Simulation summary

[PET-OMat-S (machine-learned potential)] ThSe2 in P4/nmm: volume = 26.4 Å³/atom; vs lab value: ThSe2 (Pnma): volume 25.41 Å³/atom (diffraction)